Simulation summary

With revPBE, we obtain for NiPt2Fe [#123] (+1% uniaxial strain parallel to [001]) a net moment of 1.18 μB per atom.
With AM05, we obtain for RuBiO3 [#160] a net moment of 0.00 μB per atom.
Calculations on Bi2MnSe4 [#12] (-1% (001) biaxial strain) with PBE yield a net moment of 0.71 μB per atom.
Calculations on Cr4Mn3PbO12 [#204] with PBE+U yield a net moment of 1.15 μB per atom.
Calculations on RhCoAl2 [P4/mmm] with PBEsol yield a net moment of 0.03 μB per atom.
Calculations on MnAs2O4 [#135] with PBE+U yield a net moment of 0.00 μB per atom.
Calculations on CdCl2-type NiCl2 [#166] (-1% (0001) biaxial strain) with PBE+D3(BJ) yield a net moment of 0.67 μB per atom.
Calculations on PbCo4Fe2Si [#166] (+1% (0001) biaxial strain) with r²SCAN yield a net moment of 1.46 μB per atom.
Calculations on Co3Fe5B4 [#8] (biaxially strained by -2.4% in the (010) plane, cell otherwise fixed) with LDA (remark: doubtful) yield a net moment of 0.71 μB per atom.
With PBE, we obtain for In2Co9Au [#65] (under 6 GPa pressure) a net moment of 1.10 μB per atom.
With PBEsol, we obtain for MnNb4C2S4 [#10] (uniaxial [100] strain of +3%, laterally clamped) a net moment of 0.18 μB per atom.
Calculations on C15b Ni5Zr (biaxially strained by -2.4% in the (111) plane, cell otherwise fixed) with PBE (remark: doubtful) yield a net moment of 0.07 μB per atom.
With PBE, we obtain for MnNiSeTe [P3m1] (on the lattice of MnZnSeTe) (remark: doubtful) a net moment of 0.77 μB per atom.
With PBE, we obtain for Al3Ir2Mn3 [#187] (uniaxial [0001] strain of +2%, laterally clamped) a net moment of 1.28 μB per atom.
With LDA, we obtain for CoPd [#156] a net moment of 1.03 μB per atom. In experiments on CoPd (alloy, Fm-3m), the saturation moment per atom is 1.165 μB (magnetic induction).
Calculations on Ni4Pt3 [#8] (ferromagnetic order) with LDA (VWN) yield a net moment of 0.51 μB per atom.
With PBEsol, we obtain for MnFe2CoNi8 [Pmm2] (+0.8% biaxial strain in the (010) plane) a net moment of 1.31 μB per atom.
Calculations on Co21B6Sb2 [Fm-3m] with PBE yield a net moment of 0.64 μB per atom.
With PBE, we obtain for MnB2 [#191] (-1.6% (0001) biaxial strain) a net moment of 0.00 μB per atom. Measurements on unstrained MnB2 (P6/mmm) find a saturation moment per atom of 0.19 μB (per Mn atom, corrected for Mn3B4 impurity).
With PBE+U, we obtain for V3NiCdO10 [#12] a net moment of 0.07 μB per atom.
Calculations on C15 Fe2Zr with RPBE yield a net moment of 1.00 μB per atom. In experiments on Fe2Zr (Fd-3m), the net moment is 1.15 μB/atom (at 4.2 K, from the saturation magnetisation, on a single crystal).
With PBE, we obtain for Fe3VN [#221] (remark: doubtful) a net moment of 0.51 μB per atom.
With WC, we obtain for V3NbO8 [#12] a net moment of 0.33 μB per atom.
With LDA, we obtain for MnTe [#194] (+1% uniaxial strain parallel to [11-20]) (remark: not the ground state) a net moment of 1.71 μB per atom.